Simulation summary

crystal  symmetry  system  functional  remark  result  experiment
InGa3Al2Sb6  P3m1, trigonal  -  r2SCAN  -  unit-cell parameter a 4.381 Å; unit cell dimension c 21.73 Å; crystal density 5.096 g/cm3; average distance from each atom to its closest neighbor 2.680 Å  -
CsSnClI2  Pmmm, orthorhombic  +1% biaxial strain in the (001) plane, other dimensions held  PBEsol  -  average distance from each atom to its closest neighbor 3.182 Å; shortest Sn–neighbor distance in the first coordination shell 2.744 Å; longest Sn–neighbour distance in the first coordination sphere 2.744 Å  -
NbCr2Si6  C222, orthorhombic  +1% biaxial strain in the (001) plane  PBEsol  -  V/N 12.8 Å³/atom  -
PtNiSi2  Pmn21, orthorhombic  +0.8% biaxial strain in the (100) plane  AM05  -  electronic density of states near the Fermi level (within about 0.2 eV) 0.306 states/eV per atom  -
ZnSiN2  R3m, rhombohedral  -  PBE+D3(BJ)  -  hole effective mass (harmonic mean over directions) 0.576 m0  -
Si2N2O  Cmc21  at 15 GPa  PBE  -  unit-cell parameter a 8.635 Å; cell parameter along the b axis 5.218 Å; unit cell dimension c 4.717 Å; crystal density 3.131 g/cm3; average distance from each atom to its closest neighbor 1.658 Å; shortest N–neighbor distance in the first coordination shell 1.705 Å  Si2N2O (Cmc21): a = 8.871, b = 5.491, c = 4.85 Å (diffraction, on the paper's own axes); Si2N2O (sinoite, Cmc21) at ambient pressure: density = 2.84 g/cm³
Na2OsO4  P-62m, hexagonal  -  GLLB-SC  -  me* 8.55 m0  -
ScGaAlN3  P3m1  -  PBEsol  -  me* 0.45 m0  -
willemite-II Si3N4  -  -2.4% biaxial strain in the (111) plane  PBEsol  -  me* 0.61 m0  Si3N4 (amorphous): electron mass = 0.5 m_e (film, approximate value)
B4AsPN2  P-42m, tetragonal  -  PBEsol  -  elastic tensor component C44 224.7 GPa; VRH Poisson's ratio 0.157; estimated Vickers hardness (empirical correlation) 29.33 GPa; longitudinal acoustic velocity (polycrystalline average) 10.82 km/s; aggregate shear-wave velocity VS 6.903 km/s; θD^el 1085 K  -
Ga2AlBN4  Cm, monoclinic  -  PET-OMAD-S (machine-learned potential)  -  modulus of rigidity (Hill average) 66.19 GPa; Young's modulus (Voigt–Reuss–Hill average) 179.8 GPa; VRH Poisson's ratio 0.358; estimated Vickers hardness (empirical correlation) 9.995 GPa; longitudinal acoustic velocity (polycrystalline average) 7.735 km/s; aggregate shear-wave velocity VS 3.640 km/s  -
Rb3CuO2  P21/c, monoclinic  +6.75% shear strain between [100] and [010]  PBEsol  -  strain energy 3.616 meV atom⁻¹; shearing stress (τ) 0.731 GPa  -
Sb4PI  P4mm, tetragonal  -  optB88-vdW  -  electronic density of states near the Fermi level (within about 0.2 eV) 0.498 states/eV per atom  -
Cd2HgS3  P3m1, trigonal  -  r2SCAN  -  modulus of rigidity (Hill average) 16.32 GPa; Young's modulus (Voigt–Reuss–Hill average) 44.87 GPa; elastic tensor component C11 87.80 GPa; elastic tensor component C12 48.88 GPa; elastic tensor component C13 43.01 GPa  -
TiO2  P42nm  -  PBE  -  crystal density 4.131 g/cm3; unit-cell parameter a 4.648 Å; unit cell dimension c 2.972 Å; mean bond length between the Ti site and its 6 nearest neighbours 1.977 Å  TiO2 (phase not stated): density = 4.24 g/cm³ (ceramic, true density)
W2S3Te  P-3m1, trigonal  P3m1 order with 5% unlike pairs  PBE+D3(BJ)  doubtful: the gap is so narrow that the bands may be inverted  hole effective mass (harmonic mean over directions) 0.704 m0  -
NaBaZrBiO6  P4/nmm  -0.5% uniaxial strain along [110]  r2SCAN  -  me* 0.38 m0  -
Sr3Hf2SnO9  P-3m1  -  PBEsol  -  crystal density 7.173 g/cm3; average distance from each atom to its closest neighbor 2.210 Å; unit-cell parameter a 5.775 Å; unit cell dimension c 7.073 Å; mean bond length between the Sn site and its 6 nearest neighbours 2.039 Å  -
Ge6Sn2Se7Te  Pm  +3% biaxial strain in the (001) plane, other dimensions held  r2SCAN  -  computed minimum direct energy gap 1.045 eV  -
NaCu2  Fd-3m, cubic  -  PBEsol  -  K0 70 GPa  -
HfMoRu2N2  P4mm, tetragonal  -  LDA  -  electronic density of states near the Fermi level (within about 0.2 eV) 0.746 states/eV per atom  -
Nb2MnCo3  P63/mmc, hexagonal  -  PET-OMat-S (machine-learned potential)  -  elastic tensor component C44 85.20 GPa; VRH Poisson's ratio 0.282; longitudinal acoustic velocity (polycrystalline average) 6.048 km/s; aggregate shear-wave velocity VS 3.331 km/s; θD^el 471.7 K  -
RuCoNiSi6  P3m1, trigonal  at 4.5 GPa  optB86b-vdW  -  electronic density of states near the Fermi level (within about 0.2 eV) 0.347 states/eV per atom  -
Mg2ScPO2  I4/mmm  at 16 GPa  PBE  -  electronic density of states near the Fermi level (within about 0.2 eV) 0.018 states/eV per atom  -
Al2ScN3  P3m1, trigonal  -  AM05  -  computed energy gap 2.96 eV  -
W2Mo2SeTe7  P3m1, trigonal  +1.2% shear strain between [1-100] and [0001]  rev-vdW-DF2  -  computed minimum direct energy gap 0.754 eV  -
BiSb3S6  R3m, rhombohedral  -  PET-OMAD-S+D3(BJ) (machine-learned potential)  -  frequency of the lowest Γ-point optical mode (negative values denote imaginary frequencies) 27.35 cm-1  -
Cu5ClBr4  I4/mmm, tetragonal  -  HSE06  -  computed energy gap 1.88 eV  -
Ti7PdSi8  Pm  -  MACE-MPA-0 (machine-learned potential)  -  frequency of the lowest Γ-point optical mode (negative values denote imaginary frequencies) 61.55 cm-1  -
Sm-123 (Ba2SmCu3O7)  -  +1.2% biaxial strain in the (001) plane  MACE-MPA-0 (machine-learned potential)  -  V/N 14.2 Å³/atom  unstrained Ba2SmCu3O7 (Pmmm): volume = 13.57 Å³/atom (diffraction)
LiNi3Cu3Ge  Amm2, orthorhombic  -  r2SCAN  -  V/N 11.3 Å³/atom  -
Ba2GeTe3  P-3m1, trigonal  -  PBEsol  doubtful  hole effective mass (harmonic mean over directions) 1.313 m0  -